r2SCAN+D3(BJ) gives orthorhombic WMoSSe3 (Pmn21) a ΔHf of -0.77 eV/atom.

SevenNet-0 (machine-learned potential) predicts that rhombohedral Mg8As4BrCl3 (R-3m) has a ΔHf of -0.99 eV/atom.

PET-OMat-S+D3(BJ) (machine-learned potential) gives cubic copper tantalum selenide (Cu3TaSe4) (P-43m) a ΔHf of -0.42 eV/atom.

MACE-MPA-0 (machine-learned potential) gives hexagonal zirconium hafnium chromium nitride (Zr3HfCr2N6) (P-62m) a ΔHf of -1.16 eV/atom.

GGA-PBEsol gives orthorhombic Y-Ir-Al compound YIrAl (Imma) a ΔHf of -0.86 eV/atom.

MACE-MPA-0 (machine-learned potential) predicts that tetragonal GeCu2O4 (I-42m) has a ΔHf of -1.08 eV/atom.

GGA-PBEsol predicts that rhombohedral niobium tungsten vanadium carbide (Nb2WV3C3) (R3) has a ΔHf of -0.46 eV/atom.

LDA predicts that a 2D sheet of orthorhombic zirconium titanium selenide (Zr3TiSe8) (Pmm2) (layer count 1) (remark: doubtful: it includes the strain energy of another functional's geometry) has a ΔHf of -1.14 eV/atom.

GGA-PBE gives orthorhombic tin germanide (SnGe) (Imm2) a ΔHf of 0.03 eV/atom.

GGA-PBEsol predicts that monoclinic ScIn3Si4O14 (C2) has a ΔHf of -2.58 eV/atom.

PET-OMAD-S (machine-learned potential) predicts that orthorhombic Sr-Ag-Au compound SrAgAu4 (Cmmm) has a ΔHf of -0.40 eV/atom.

MACE-MPA-0 (machine-learned potential) gives monoclinic titanium tin selenide (TiSnSe4) (P2/m) (remark: doubtful: it includes the strain energy of another functional's geometry) a ΔHf of -0.68 eV/atom.

MACE-MPA-0 (machine-learned potential) predicts that triclinic yttrium tantalum niobium oxide (Y2TaNbO8) (P1) has a ΔHf of -3.26 eV/atom.

rev-vdW-DF2 predicts that rhombohedral GeSb2Se2Te2 (R3m) has a ΔHf of -0.19 eV/atom.

LDA gives ilmenite-type MgTiO3 a ΔHf of -3.38 eV/atom. In experiments on it, the formation enthalpy is -1570 kJ/mol, or -3.26 eV/atom (298 K, Kubaschewski's thermochemical tables).

vdW-DF2 gives Li2ZrMoO6 (R-3) (remark: doubtful: it includes the strain energy of another functional's geometry) a ΔHf of -2.73 eV/atom.